With PBEsol, we obtain for Ba₂Cu₂PSbF₂ (No. 99) a volume of 21 Å³/atom. With HSE06, we obtain for hexagonal MoSi₂ (ε_[0001] = +1.5%, uniaxial) a calculated VBM–CBM gap of 0.6 eV. Calculations on TiPt₇ (No. 139) (+0.5% (001) biaxial strain) with PBEsol yield a DOS within ~0.2 eV of E_F of 0.917 states/eV per atom, a total energy per atom referenced to zero strain of 0.544 meV atom⁻¹ and an average in-plane stress (tensile positive) of 1.724 GPa. Calculations on α-cristobalite GeO₂ (No. 92) (under +3.6% shear between [100] and [001]) with PET-OMAD-S (machine-learned potential) yield a total energy per atom referenced to zero strain of 2.591 meV atom⁻¹ and a shear stress of 1.548 GPa. Calculations on MgGeAl₂In₂O₈ (No. 8) with PBEsol yield a harmonic average of the effective mass of holes over crystal directions of 1.659 mₑ. Calculations on Na2BaSrB2O6 (Cm) (-1% biaxial strain in the (100) plane) with HSE06+BSE yield an E_b^exc of the direct-exciton ground state of 0.783 eV and a refractive index at 589 nm including excitonic effects of 1.811. Calculations on La5YSb6 (C2/m) with PET-MAD-S 1.6 (machine-learned potential) yield a formation energy of -1.5 eV/atom. Calculations on Hf₂C (No. 62) with PBEsol yield a volume of 16 Å³/atom. Calculations on NbWMoSe₆ (No. 8) with r²SCAN+rVV10 yield a formation energy of -0.8 eV/atom. Calculations on CeSn (No. 141) with PBEsol yield a minimum optical phonon frequency ω_min at the Γ point (imaginary modes negative) of 52.60 1/cm. Calculations on CoAu5In2 (Pmm2) with PBEsol yield a DOS within ~0.2 eV of E_F of 0.686 states/eV per atom, a degree of spin polarisation around E_F of -49.45 % and a largest atomic spin magnetic moment of 1.400 μ_B. With PBEsol, we obtain for MnPd (No. 123) (ε_[001] = -0.75%, uniaxial) a volume of 14 Å³/atom. In the lab, unstrained MnPd (P4/mmm) shows a volume of 14.84 Å³/atom (diffraction). Calculations on NiIr₂Si₂ (No. 164) (in the unit cell of RuIr₂Si₂) with TM yield a DOS within ~0.2 eV of E_F of 0.572 states/eV per atom. With rMS-RPBEl, we obtain for Na2NiS2 (Ibam) (remark: not the ground state; doubtful: it includes the strain energy of another functional's geometry) a formation energy of -0.7 eV/atom. Calculations on AlCu₆ (No. 12) (in the unit cell of CoCu₆) with HSE06 yield a calculated VBM–CBM gap of 0.0 eV. Calculations on N (No. 4) (P = 4 GPa) with HSE06+D3 yield a calculated VBM–CBM gap of 8.5 eV. Experimentally, N2 (Pa-3) has an optical gap of 8.5 eV (film, 6 K, VUV absorption). Calculations on TiZnAl (No. 194) (ε_[1-100] = -1%, uniaxial) with r2SCAN (remark: doubtful) yield a DOS within ~0.2 eV of E_F of 0.478 states/eV per atom. Calculations on KInBr₃ (No. 146) with HSE06 yield a formation energy of -1.3 eV/atom. Calculations on Ta₃W₂Mo₃ (No. 71) with r2SCAN yield a cell parameter a of 3.204 Å, a lattice parameter b of 4.525 Å, a lattice parameter c of 18.20 Å, a theoretical density of 15.09 g/cm³, a mean NN distance of 2.735 Å and a minimum first-shell distance around W of 2.698 Å. Calculations on C₉H₁₁ClN₂O (No. 2) (P = 1.5 GPa) with HSE06+D3 (remark: doubtful: the cell may not be fully relaxed) yield an electron band mass of 4.51 mₑ. Calculations on CGe₁₃Si₂ (No. 156) (ε_biax = +2% in the (0001) plane, all other strains zero) with GFN1-xTB (tight binding) yield a calculated VBM–CBM gap of 0.0 eV. With rVV10, we obtain for Sn₂TiSSe₅ (No. 156) a formation energy of -0.6 eV/atom. With PBEsol, we obtain for BaSb (No. 12) a bulk modulus K of 31 GPa. With PBEsol, we obtain for CuAlF₄ (No. 215) a formation energy of -2.4 eV/atom.